Computed values

WC-type VN(11-20) slab, 6.8 Å film; LDA; WF 4.45 eV [expt.: VN (Fm-3m): work function = 3.56 eV]
Nb3CN2 [P-6m2], (11-20) surface, 7.5 Å film; PBE; WF 4.02 eV
NiFe(10-10) slab [R-3m], 5.8 Å film; LDA; WF 4.61 eV
TaVNbWO8(100) slab [Imm2], 10.0 Å film; WC; WF 3.91 eV
B2 ScRu [Pm-3m], (110) surface, 13.6 Å film; PBE; WF 4.12 eV
FeB4, (010)-oriented film, about 8 Å thick, with C for the outermost B; PBEsol (remark: doubtful); WF 5.74 eV
marcasite-type FeSe2 [Pnnm], (100) surface, 7.1 Å film; LDA (remark: doubtful); WF 5.21 eV
WC-type MoN [P-6m2], (11-20) surface, 10.0 Å film; PBEsol; WF 4.35 eV [expt.: MoN (phase not stated): work function = 5.33 eV (capacitor top electrode material)]
W2Re, (001) film, about 13 Å thick ({110} on the underlying cubic axes), with Nb for the outermost W; LDA; WF 4.87 eV
PtSn4(001) slab [Ccce], 12.8 Å film; r2SCAN; WF 4.38 eV [expt.: PtSn4 (orthorhombic PtSn4, Ccce): work function = 4.7 eV (film, (010) face, photoemission secondary electron cut-off)]
HfPtS2Te2 [Pm], sheet, 1 layer; LDA; WF 5.49 eV
MoSi3C4(11-20) slab [P3m1], 7.7 Å film; PBEsol; WF 4.87 eV
TaGeSi(010) slab [Fdd2], 6.5 Å film; LDA; WF 4.50 eV
TaNbSb2(100) slab [Imm2], 7.4 Å film; PBE; WF 4.44 eV
PtNiGe2(100) slab [Pmn2_1], 5.4 Å film; r2SCAN; WF 4.65 eV
RuMo(11-20) slab [R-3m], 5.5 Å film; PBE; WF 4.29 eV
PdNiGe(010) slab [Amm2], 5.5 Å film; r2SCAN; WF 4.66 eV
ferrite (Fe), (110) face, 6.0 Å film; PW91; WF 4.90 eV [expt.: work function = 5 eV (single crystal, (110) face, clean surface)]
EuGe2-type SrGe2(11-20) slab, 10.3 Å film; r2SCAN; WF 3.58 eV
rutile RuO2(100) slab, 6.7 Å film; PBEsol; WF 5.67 eV [expt.: RuO2 (P42/mnm): work function = 4.95 eV (uniformly oxidised above 600 C)]
gamma-TiCu [P4/nmm], (100) surface, 7.8 Å film; PBE; WF 3.55 eV
In(101) slab [I4/mmm], 13.8 Å film; PBE; WF 3.87 eV [expt.: In (I4/mmm): work function = 4.09 eV (polycrystal, photoelectric effect)]
HfSeTe [P-3m1], sheet, 2 layers; LDA; WF 5.02 eV
CrCo2 [I4/mmm], (101) surface, 9.5 Å film; PBEsol (remark: doubtful); WF 4.68 eV
Fe3Ni2(0001) slab [R-3m], 12.1 Å film; PBEsol; WF 3.90 eV
CoAl6 [C2/m], (100) surface, 8.6 Å film; PBE; WF 4.12 eV
VNbC2 [P-6m2], (11-20) surface, 9.1 Å film; r2SCAN; WF 3.82 eV
CsCl-type BeNi(110) slab, 3.7 Å film; r2SCAN+rVV10; WF 5.07 eV
Mg2Si, (110)-oriented film, about 11 Å thick, with Ca for the outermost Mg; SCAN; WF 2.67 eV
TiCrC2(11-20) slab [R-3m], 7.3 Å film; r2SCAN; WF 4.37 eV
C [R-3m], ultrathin sheet, 3 layers; PW91 (remark: doubtful); WF 4.32 eV [expt.: C (graphene monolayer, P63/mmc): work function = 4.4 eV (monolayer, UPS)]
LaCu2Ge2(100) slab [I4/mmm], 4.2 Å film; rev-vdW-DF2; WF 4.04 eV